compound  space group  case  method  result  measured
LiInMo3O8  No. 156  -  r²SCAN+U  shear modulus 93 GPa; Young's modulus 240 GPa  -
NaTaWB6  R-3m  -  DFT-r2SCAN  density 9.31 g/cm³; energy above competing phases 40 meV/atom; cohesive energy 6.39 eV/atom; states at Fermi level 0.09 per eV per atom  -
ReTc3  No. 221  -  DFT-r2SCAN  formation energy 0.06 eV/atom  -
Na2BaMgV2O8  P-3  -  r²SCAN, of the electrons alone, at long wavelengths  refractive index 1.807; birefringence 0.027  -
BaTl5  No. 191  -  DFT-PBEsol  net magnetic moment 0.00 μB/atom  -
CrSBr  No. 109  -  r²SCAN+rVV10  volume 21.2 Å³/atom  -
Tl4HfSe4  P-43m  -  r²SCAN+rVV10  formation energy -0.70 eV/atom  -
Ni3Ga4Al3  No. 229  -  PBEsol, quasi-harmonic to first order  mean linear thermal expansion at 300 K by PBEsol 12.0 10⁻⁶/K; mean linear thermal expansion from 300 to 1000 K by PBEsol 12.8 10⁻⁶/K; mean Grüneisen parameter at 300 K by PBEsol 1.60; thermal pressure coefficient at 300 K by PBEsol 4.29 MPa/K  -
Li2PdCu  Fm-3m  -  DFT-PBEsol  density 6.24 g/cm³; states at Fermi level 0.24 per eV per atom  -
LiRuPtGe  No. 62  -  DFT-PBEsol  formation energy -0.47 eV/atom  -
CuGe2P3  Cc  -  DFT-HSE06  theoretical least direct gap 1.07 eV; density 4.34 g/cm³; energy above competing phases -23 meV/atom  CuGe2P3 (E1, F-43m): optical gap = 0.9 eV (powder, 300 K, diffuse reflection); CuGe2P3 (phase not stated): density = 4.318 g/cm³
CrSe  No. 66  -  r²SCAN+rVV10  volume 22.1 Å³/atom  CrSe (P63/mmc): volume = 17.97 Å³/atom (diffraction)
MgBeB4  No. 65  -  DFT-r2SCAN  volume 8.3 Å³/atom  -
Os3Ge7  No. 229  -  DFT-r2SCAN  formation energy 0.01 eV/atom  -
ZrO2  No. 137  temperature: 300  Boltzmann equation in PET-OMAD (on a structure that the potential relaxed and DFT didn't)  free path beyond which half of the heat is carried at 300 K by the Boltzmann equation in a learned potential 3.2 nm  -
SrMo2P2  No. 139  -  DFT-r2SCAN  volume 19.7 Å³/atom  -
TlSbSeS  No. 160  -  DFT-PBE  formation energy -0.34 eV/atom  -
Ca2AlSiH2  R3m  -  DFT-r2SCAN  logarithmic mean energy of the phonons that couple in r2SCAN 21.3 meV; product of λ and the phonons' mean square energy in r2SCAN 383 meV²  -
Ta2Co3Si  No. 194  -  r²SCAN+rVV10  formation energy -0.41 eV/atom  -
Bi2UO6  No. 164  temperature: 300  Boltzmann equation in PET-OMat, on a structure that the potential relaxed and DFT didn't  share of the lattice thermal conductivity that is tunnelling between modes at 300 K by the Boltzmann equation in a learned potential 18 %; share of the heat-carrying phonons' scattering that is by four-phonon collisions at 300 K by the Boltzmann equation in a learned potential 9 %; free path beyond which half of the heat is carried at 300 K by the Boltzmann equation in a learned potential 10.8 nm  -
RbScTe2  No. 166  -  r²SCAN, of the electrons alone, at long wavelengths  refractive index 2.623; birefringence 0.546  -
CuAg5Al2  No. 123  -  r²SCAN+rVV10, from the Fermi surface  mean plasma frequency 6.96 eV  -
RaPoO3  R3c  -  DFT-r2SCAN  volume 18.1 Å³/atom  -
ZnGeP2S6  R3  -  DFT-HSE06  theoretical band gap 2.56 eV  -
PdPtTe3  No. 166  -  rev-vdW-DF2  volume 24.1 Å³/atom  -
Na4P2O7  No. 19  -  DFT-r2SCAN  theoretical band gap 5.20 eV  -
GaTh2N2  No. 129  -  r²SCAN+rVV10, for the best-conducting or the mean polarisation  energy of the lowest plasmon for the best-conducting or the mean polarisation 15.67 eV  -
PbTiO3  No. 160  -  a calculation of effective masses (r²SCAN on HSE06's structure, without spin-orbit coupling)  mean hole mass in r2SCAN 0.61 mₑ; density-of-states mass of the electrons 5.15 mₑ; electron mass in the lightest direction 2.00 mₑ; electron mass in the heaviest direction 2.28 mₑ; electrons' distance to the next band at their edge 0.18 eV; density-of-states mass of the holes 1.54 mₑ  -
RhF3  R-3c  -  DFT-r2SCAN  theoretical band gap 1.36 eV  -
TiWMoC3  No. 160  -  DFT-r2SCAN  formation energy -0.43 eV/atom  -
tetragonal TlInSe2  No. 140  -  DFT-r2SCAN  density 6.86 g/cm³; energy above competing phases -41 meV/atom; cohesive energy 3.06 eV/atom  density = 7.18 g/cm³ (tetragonal, single crystal, 293 K)
Rh2BeZn  No. 123  -  DFT-r2SCAN  net magnetic moment 0.00 μB/atom  -